PBEsol gives Mg2Zn3S5 (Imm2) (+0.5% uniaxial strain along [010]) a reciprocal of the direction-averaged inverse hole effective mass of 0.485 m0, a ΔE vs. the undeformed cell of 0.099 meV/atom and a longitudinal stress in uniaxial tension (+) or compression (−) of 0.345 GPa. r²SCAN gives ordered SnS0.4Se0.4Te0.2 (R3m) (remark: doubtful: the gap is so narrow that the bands may be inverted) a conduction-band effective mass of 0.14 m0. r²SCAN+D3(BJ) predicts that XeC2O4F2 (C2/m) has a lowest optical phonon frequency at Γ (imaginary shown as negative) of 58.76 cm⁻¹, an average electronic part of the relative permittivity of 2.133 and a polarization-averaged long-wavelength refractive index of 1.460. HSE06 predicts that TiMoTaC3 (P3m1) (uniaxially strained by -2% along [0001]) has a theoretical bandgap of 0.00 eV. HSE12s gives Fe3Rh2PdNi6 (Pmm2) (remark: doubtful: the cell isn't fully relaxed) an electronic density of states near the Fermi level (within about 0.4 eV) of 0.359 states/eV per atom, a DOS spin polarization near E_F of -41.90 % and a highest spin moment of any atom of 3.844 μB. PBEsol predicts that KSnP (P63mc) has a theoretical minimum vertical band gap of 0.898 eV. MACE-MPA-0+D3(BJ) (machine-learned potential) gives ScAgHfSe4 (Imma) a bulk modulus B of 63 GPa. PET-OMAD-S (machine-learned potential) gives ordered Sn0.8Ge0.2Te (I4/mmm) a bulk modulus B of 41 GPa. Experiment gives Sn0.8Ge0.2Te (alloy, Fm-3m) a bulk modulus of 36.89 GPa (diamond-anvil synchrotron X-ray diffraction at room temperature). PET-OMat-S (machine-learned potential) gives UPtAs2 (P4/nmm) a lowest optical phonon frequency at Γ (imaginary shown as negative) of 48.94 cm⁻¹. WC predicts that Cu2MnSbS4 (Fmm2) (120° spin-spiral state) (remark: doubtful) has an energy difference ΔE with respect to the FM-initialised solution of 51.08 meV per Mn atom. r²SCAN gives TiCoPtAl (Pmma) (uniaxially strained by +1.5% along [010]) a distance from platinum to the furthest atom in its first coordination sphere of 2.844 Å and a ⟨ε_⊥⟩ of -0.588 %. SevenNet-0 (machine-learned potential) gives Mn5Fe (Amm2) a heat of formation of -0.03 eV atom⁻¹. optB88-vdW gives Hf5IrGa2 (I4/mmm) (remark: doubtful: it includes the strain energy of another functional's geometry) a heat of formation of -0.38 eV atom⁻¹. PBEsol gives Fr8Pd4Bi3Sb (Imm2) a heat of formation of -0.21 eV atom⁻¹. optPBE-vdW gives IrNiCuAl (Pmmm) (remark: without LO-TO splitting) a maximum zone-center phonon frequency (no LO-TO splitting) of 303 cm⁻¹. SCAN+rVV10 predicts that Cu5Sn (R32) has an electronic density of states near the Fermi level (within about 0.2 eV) of 0.274 states/eV per atom.